Computed values

Task: estimate the PBEsol+DMFT result for Nb2CSb (space group P63/mmc) (on the lattice of Hf2CSb).
Answer: largest lasting moment of a d shell in the paramagnet 0.141 μB, largest instantaneous moment of a d shell 1.709 μB and mass enhancement of the quasiparticles 1.092

Task: estimate the r²SCAN+D3(BJ) result for Sn3S5Te (space group P31m).
Answer: energy of formation -0.50 eV/atom

Experimentally, unstrained BN (P63/mmc) has a thermal conductivity of 420 W/(m K) (in the basal plane, 295 K, time-domain thermoreflectance). Experimentally, unstrained BN (cubic, F-43m) has a thermal conductivity of 6 W/(cm K) (300 K). Experimentally, unstrained BN (hexagonal, P63/mmc) has a thermal conductivity of 3 W/(m K) (along c, approximate value).
Task: estimate the GGA-PBEsol result for wurtzite boron nitride (-3% uniaxial strain along [11-20]).
Answer: lowest optical phonon at the zone centre (negative if imaginary) 467.9 cm⁻¹, mean lattice thermal conductivity at 300 K 811.2 W/(m K), lattice thermal conductivity across the c axis at 300 K 838.3 W/(m K), lattice thermal conductivity along the c axis at 300 K 757.0 W/(m K) and mean lattice thermal conductivity at 300 K with a single isotope of each element 1492 W/(m K)

Task: estimate the HSE06 result for Al$_{3}$As$_{3}$In$_{2}$P$_{2}$ (space group No. 44).
Answer: calculated smallest direct gap 1.922 eV

Task: estimate the r²SCAN result for Ba$_{2}$CoSi (space group No. 160) (remark: without LO-TO splitting).
Answer: top optical phonon 286 cm-1

Q: What does GGA-PBEsol give for Pd$_{3}$Si$_{2}$ (space group No. 166) (-1.2% biaxial strain in the (0001) plane)?
A: The lowest optical phonon at the zone centre (negative if imaginary) is 62.75 cm⁻¹.

Q: What does PET-OMat-S (machine-learned potential) give for AlEuGe$_{2}$In (space group No. 156)?
A: The volume is 24.4 Å³/atom.

Q: What does LDA give for rock-salt SnSe (space group Fm-3m) (-1.5% uniaxial strain along [111]) (remark: without LO-TO splitting)?
A: The top optical phonon is 54 cm-1.

Q: What does HSE06 give for PdPtH6 (space group R-3)?
A: The energy of formation is 0.06 eV/atom.

Q: What does GGA-PBEsol give for Cs2H2S (space group C2/c)?
A: The calculated band gap is 2.64 eV.

Task: estimate the r²SCAN+SOC result for NbRu$_{3}$ (space group No. 194).
Answer: density of states within about 0.2 eV of the Fermi level 1.293 states/eV per atom

Task: estimate the HSE06 result for Ta3In (space group P4/mmm) (remark: without LO-TO splitting).
Answer: top optical phonon 187 cm-1

Q: What does HSE06 give for Ti2TaNbCu8 (space group C2/m)?
A: The density of states within about 0.4 eV of the Fermi level is 0.335 states/eV per atom, the highest zone-centre vibration of the computed cell is 295.2 cm⁻¹ and the energy of mixing from TiNbCu4 and TiTaCu4 in the Immm structure is 0.315 meV/atom.

Task: estimate the GGA-PBEsol result for Cu$_{2}$MgSnTe$_{4}$ (space group No. 121).
Answer: elastic constant C44 23.57 GPa, Poisson's ratio (Hill average) 0.338, longitudinal speed of sound in a polycrystal 3.635 km/s, transverse speed of sound in a polycrystal 1.799 km/s and elastic Debye temperature 194.9 K

Q: What does MACE-MPA-0 (machine-learned potential) give for InLaS$_{2}$ (space group No. 194)?
A: The energy of formation is -1.43 eV/atom.

Q: What does GGA-PBEsol give for InMg$_{7}$ (space group No. 187)?
A: The density of states within about 0.2 eV of the Fermi level is 0.412 states/eV per atom.

Q: What does r²SCAN give for AlLa$_{2}$O$_{6}$Sc (space group No. 187)?
A: The mean electron mass is 0.59 m_e.

Task: estimate the GGA-PBEsol result for FeLa$_{2}$MnO$_{6}$ (space group No. 148).
Answer: lowest optical phonon at the zone centre (negative if imaginary) 33.75 cm⁻¹

Task: estimate the r²SCAN result for Al$_{2}$NiPt (space group No. 123).
Answer: density of states within about 0.2 eV of the Fermi level 0.403 states/eV per atom and mean Fermi velocity 6.835 10⁵ m/s

Task: estimate the rSCAN result for MoV$_{6}$W (space group No. 38).
Answer: density of states within about 0.2 eV of the Fermi level 1.299 states/eV per atom

Experimentally, unstrained CaF2 (fluorite, Fm-3m) has a highest zone-centre phonon of 323 cm⁻¹ (single crystal, 300 K, Raman spectroscopy).
Task: estimate the GGA-PBEsol result for cubic calcium difluoride (-0.75% uniaxial strain along [110]) (remark: without LO-TO splitting).
Answer: top optical phonon 322 cm-1

Q: What does SevenNet-0 (machine-learned potential) give for Hg$_{5}$Se$_{4}$Te (space group No. 160)?
A: The energy of formation is -0.20 eV/atom.

Q: What does HSE06 give for AlAs$_{3}$In$_{3}$Sb (space group No. 6)?
A: The energy of formation is -0.34 eV/atom.

Task: estimate the GAM result for CuScSe$_{2}$ (space group No. 113) (remark: without LO-TO splitting).
Answer: top optical phonon 213 cm-1